With r2SCAN meta-GGA, we obtain for B2 CoAl (Pm-3m) (+1% biaxial strain in the (111) plane) a cell parameter a of 2.838 Å, a theoretical density of 6.241 g cm⁻³, a mean nearest-neighbour (NN) spacing of 2.435 Å, a minimum first-shell distance around Co of 2.435 Å, a d$_{max}$ from Co to its first coordination shell of 2.466 Å and a (111) out-of-plane strain of -0.419 %. As measured, unstrained CoAl (β, Pm-3m) has a = 2.854 Å. As measured, unstrained CoAl (B2, Pm-3m) has a density of 6.14 g/cm³ (from lattice parameters).
With r2SCAN meta-GGA, we obtain for ZnSe (Cm) a cell parameter a of 6.930 Å, a lattice parameter b of 4.003 Å, a length of lattice vector c of 10.11 Å, a theoretical density of 5.268 g cm⁻³, a mean nearest-neighbour (NN) spacing of 2.453 Å and an average bond length from Zn to its 4 closest atoms of 2.454 Å. When ZnSe (F-43m) is measured, the density is 5.27 g/cm³ (300 K).
Calculations on triclinic MgBiSbF$_{12}$ (P1, #1) ((001) in-plane biaxial strain of +1.5%) with r2SCAN+D3(BJ) yield a cell parameter a of 5.077 Å, a lattice parameter b of 5.487 Å, a length of lattice vector c of 8.587 Å, a theoretical density of 4.777 g cm⁻³, a mean nearest-neighbour (NN) spacing of 1.938 Å and a minimum first-shell distance around F of 1.853 Å.
With DFT (PBEsol), we obtain for orthorhombic Sn$_3$Si$_6$C (Imm2, #44) ((001) in-plane biaxial strain of +3%) a cell parameter a of 4.006 Å, a lattice parameter b of 4.031 Å, a length of lattice vector c of 27.52 Å, a theoretical density of 4.011 g cm⁻³, a mean nearest-neighbour (NN) spacing of 2.366 Å and a minimum first-shell distance around C of 2.154 Å.
With r2SCAN meta-GGA, we obtain for 4H-SiC (P6$_3$mc, #186) ((11$\bar{2}$0) in-plane biaxial strain of -0.5%) a cell parameter a of 3.066 Å, a length of lattice vector c of 10.02 Å, a theoretical density of 3.252 g cm⁻³, a mean nearest-neighbour (NN) spacing of 1.877 Å, a minimum first-shell distance around Si of 1.876 Å and a d$_{max}$ from Si to its first coordination shell of 1.886 Å. When unstrained SiC (4-layer polytype, P63mc) is measured, the density is 3.2 g/cm³ (ceramic, sintered, mixed 4H/6H, powder with 1.69 wt% O). When unstrained SiC (4H, P63mc) is measured, a = 3.07, c = 10.1 Å (300 K).
Calculations on monoclinic ScOF (P2$_1$/c, #14) with r2SCAN meta-GGA yield a cell parameter a of 5.167 Å, a lattice parameter b of 5.146 Å, a length of lattice vector c of 5.236 Å, a theoretical density of 3.870 g cm⁻³, a mean nearest-neighbour (NN) spacing of 2.087 Å and a β (conventional cell) of 99.80 deg. Experimentally, it has a = 5.167, b = 5.147, c = 5.248 Å (experimental cell quoted from Mater. Res. Bull. 14, on the paper's own axes).
Calculations on AgBrCl (P2/m) with rVV10 yield a cell parameter a of 6.811 Å, a lattice parameter b of 3.739 Å, a length of lattice vector c of 6.841 Å, a theoretical density of 4.693 g cm⁻³, a mean nearest-neighbour (NN) spacing of 2.582 Å and an average bond length from Ag to its 4 closest atoms of 2.582 Å.
Calculations on RbGaCl3 (C2/m) with r2SCAN meta-GGA yield a cell parameter a of 12.19 Å, a lattice parameter b of 7.076 Å, a length of lattice vector c of 8.139 Å, a theoretical density of 2.684 g cm⁻³, a mean nearest-neighbour (NN) spacing of 2.473 Å and a β (conventional cell) of 112.7 deg.
Calculations on tetragonal BeCl$_2$ (I$\bar{4}$2d, #122) with r2SCAN meta-GGA yield a cell parameter a of 5.271 Å, a length of lattice vector c of 8.962 Å, a theoretical density of 2.132 g cm⁻³ and a mean nearest-neighbour (NN) spacing of 2.036 Å. Experiment gives BeCl2 (α) a density of 1.9 g/cm³.
Calculations on monoclinic SnSi$_6$C (Pm, #6) ((100) in-plane biaxial strain of -2.25%) with r2SCAN meta-GGA yield a cell parameter a of 6.171 Å, a lattice parameter b of 3.593 Å, a length of lattice vector c of 6.452 Å, a theoretical density of 3.473 g cm⁻³, a mean nearest-neighbour (NN) spacing of 2.140 Å and a minimum first-shell distance around Sn of 2.533 Å.
With r2SCAN meta-GGA, we obtain for monoclinic ordered ZnS$_{0.25}$Se$_{0.75}$ (Cm, #8) ((001) in-plane biaxial strain of -1.5%) a cell parameter a of 12.93 Å, a lattice parameter b of 3.898 Å, a length of lattice vector c of 6.935 Å, a theoretical density of 5.106 g cm⁻³, a mean nearest-neighbour (NN) spacing of 2.381 Å and a minimum first-shell distance around S of 2.323 Å.
With HSE06 hybrid DFT, we obtain for orthorhombic Ga$_3$AsN$_2$ (Cmc2$_1$, #36) a cell parameter a of 10.38 Å, a lattice parameter b of 5.942 Å, a length of lattice vector c of 5.596 Å, a theoretical density of 6.010 g cm⁻³ and a mean nearest-neighbour (NN) spacing of 2.050 Å.
Calculations on orthorhombic BeZnSeTe (Pmm2, #25) (+1% [001] uniaxial strain) with r2SCAN meta-GGA yield a cell parameter a of 3.965 Å, a lattice parameter b of 3.997 Å, a length of lattice vector c of 5.741 Å, a theoretical density of 5.128 g cm⁻³, a mean nearest-neighbour (NN) spacing of 2.388 Å and a minimum first-shell distance around Zn of 2.467 Å.
Calculations on rhombohedral Cd$_4$Zn$_3$S$_6$Se (R3m, #160) (P = 3 GPa) with HSE06 hybrid DFT yield a cell parameter a of 3.969 Å, a length of lattice vector c of 69.25 Å, a theoretical density of 4.836 g cm⁻³, a mean nearest-neighbour (NN) spacing of 2.412 Å, a minimum first-shell distance around Zn of 2.311 Å and a d$_{max}$ from Zn to its first coordination shell of 2.423 Å.
With r2SCAN meta-GGA, we obtain for Cd3SSe2 (I-4m2) a cell parameter a of 4.280 Å, a length of lattice vector c of 18.11 Å, a theoretical density of 5.278 g cm⁻³ and a mean nearest-neighbour (NN) spacing of 2.605 Å.
With r2SCAN meta-GGA, we obtain for monoclinic ordered Mo$_{0.75}$W$_{0.25}$O$_3$ (Cm, #8) a cell parameter a of 10.71 Å, a lattice parameter b of 10.70 Å, a length of lattice vector c of 3.937 Å, a theoretical density of 4.887 g cm⁻³, a mean nearest-neighbour (NN) spacing of 1.756 Å and a β (conventional cell) of 90.06 deg.
With r2SCAN meta-GGA, we obtain for AgNb3O8 (C2/c) a cell parameter a of 9.727 Å, a lattice parameter b of 11.96 Å, a length of lattice vector c of 5.179 Å, a theoretical density of 5.673 g cm⁻³, a mean nearest-neighbour (NN) spacing of 1.913 Å and a β (conventional cell) of 90.91 deg.
With r2SCAN meta-GGA, we obtain for NaSrAlH6 (F-43m) a cell parameter a of 7.391 Å, a theoretical density of 2.363 g cm⁻³, a mean nearest-neighbour (NN) spacing of 1.929 Å, a minimum first-shell distance around Na of 2.616 Å and a d$_{max}$ from Na to its first coordination shell of 2.616 Å.
With r2SCAN meta-GGA, we obtain for tetragonal Fe$_2$Pd$_3$Ag (P4/mmm, #123) a cell parameter a of 2.770 Å, a length of lattice vector c of 11.35 Å, a theoretical density of 10.28 g cm⁻³, a mean nearest-neighbour (NN) spacing of 2.658 Å and an average bond length from Ag to its 12 closest atoms of 2.839 Å.
With r2SCAN meta-GGA, we obtain for MnGe (P213) (at 10 GPa) a cell parameter a of 4.661 Å, a theoretical density of 8.367 g cm⁻³, a mean nearest-neighbour (NN) spacing of 2.382 Å, a minimum first-shell distance around Ge of 2.382 Å, a d$_{max}$ from Ge to its first coordination shell of 2.885 Å and a relative change in volume ΔV/V$_0$ of -8.436 %. Experiment gives MnGe (cubic B20 (FeSi type), P213) at ambient pressure a = 4.797 Å (single crystal X-ray diffraction).
With rev-vdW-DF2, we obtain for monoclinic Se (C2/c, #15) a cell parameter a of 5.646 Å, a lattice parameter b of 8.181 Å, a length of lattice vector c of 5.261 Å, a theoretical density of 4.556 g cm⁻³, a mean nearest-neighbour (NN) spacing of 2.291 Å and a β (conventional cell) of 108.6 deg. In experiments on Se (phase not stated), the density is 4.79 g/cm³ (at STP).
With r2SCAN meta-GGA, we obtain for MnCo5Pt2 (I4/mmm) a cell parameter a of 5.225 Å, a length of lattice vector c of 7.384 Å, a theoretical density of 12.19 g cm⁻³ and a mean nearest-neighbour (NN) spacing of 2.612 Å.
Calculations on TlGaSSe (R3m) with r2SCAN+D3(BJ) yield a cell parameter a of 3.832 Å, a length of lattice vector c of 48.36 Å, a theoretical density of 6.239 g cm⁻³ and a mean nearest-neighbour (NN) spacing of 2.522 Å.
Calculations on triclinic HHgCl$_3$ (P$\bar{1}$, #2) (P = 3 GPa) with HSE06+D3 yield a cell parameter a of 3.809 Å, a lattice parameter b of 7.043 Å, a length of lattice vector c of 8.419 Å, a theoretical density of 4.726 g cm⁻³, a mean nearest-neighbour (NN) spacing of 1.893 Å and a minimum first-shell distance around Cl of 1.297 Å.
With r2SCAN meta-GGA, we obtain for MgZr3 (I4/mmm) a cell parameter a of 4.438 Å, a length of lattice vector c of 9.142 Å, a theoretical density of 5.496 g cm⁻³, a mean nearest-neighbour (NN) spacing of 3.138 Å, a minimum first-shell distance around Mg of 3.138 Å and a d$_{max}$ from Mg to its first coordination shell of 3.185 Å.
Calculations on orthorhombic ordered Sn$_{0.125}$Si$_{0.875}$ (Pmm2, #25) with r2SCAN meta-GGA yield a cell parameter a of 3.937 Å, a lattice parameter b of 7.892 Å, a length of lattice vector c of 5.579 Å, a theoretical density of 3.021 g cm⁻³, a mean nearest-neighbour (NN) spacing of 2.381 Å and a minimum first-shell distance around Sn of 2.538 Å.
Calculations on hexagonal RbCsSc$_2$S$_4$ (P$\bar{6}$m2, #187) with r2SCAN meta-GGA yield a cell parameter a of 3.863 Å, a length of lattice vector c of 15.53 Å, a theoretical density of 3.611 g cm⁻³ and a mean nearest-neighbour (NN) spacing of 2.807 Å.
Calculations on tetragonal K$_2$SrSnS$_4$ (I$\bar{4}$2m, #121) ((001) in-plane biaxial strain of -1.5%) with r2SCAN meta-GGA yield a cell parameter a of 7.585 Å, a length of lattice vector c of 7.345 Å, a theoretical density of 3.244 g cm⁻³, a mean nearest-neighbour (NN) spacing of 2.665 Å, a minimum first-shell distance around K of 3.138 Å and a d$_{max}$ from K to its first coordination shell of 3.792 Å.
With DFT (PBEsol), we obtain for rhombohedral Cd$_2$HgZnS$_4$ (R3m, #160) a cell parameter a of 4.037 Å, a length of lattice vector c of 39.84 Å, a theoretical density of 5.485 g cm⁻³ and a mean nearest-neighbour (NN) spacing of 2.447 Å.
Calculations on rhombohedral AlB$_3$As$_4$ (R3m, #160) (P = 20 GPa) with r2SCAN meta-GGA yield a cell parameter a of 3.343 Å, a length of lattice vector c of 34.16 Å, a theoretical density of 5.409 g cm⁻³, a mean nearest-neighbour (NN) spacing of 2.032 Å, a minimum first-shell distance around As of 1.989 Å and a d$_{max}$ from As to its first coordination shell of 2.246 Å.
Calculations on rhombohedral ordered Mg$_{0.2}$Cd$_{0.8}$Se (R3m, #160) ((0001) in-plane biaxial strain of +1.2%) with HSE06 hybrid DFT yield a cell parameter a of 4.372 Å, a length of lattice vector c of 52.32 Å, a theoretical density of 4.998 g cm⁻³, a mean nearest-neighbour (NN) spacing of 2.644 Å, a minimum first-shell distance around Se of 2.580 Å and a d$_{max}$ from Se to its first coordination shell of 2.670 Å.
With r2SCAN meta-GGA, we obtain for tetragonal HfZr$_2$Ru$_3$ (P4/mmm, #123) (-4.5% [001] uniaxial strain) a cell parameter a of 3.282 Å, a length of lattice vector c of 9.314 Å, a theoretical density of 10.99 g cm⁻³, a mean nearest-neighbour (NN) spacing of 2.789 Å, a minimum first-shell distance around Hf of 2.784 Å and a d$_{max}$ from Hf to its first coordination shell of 2.784 Å.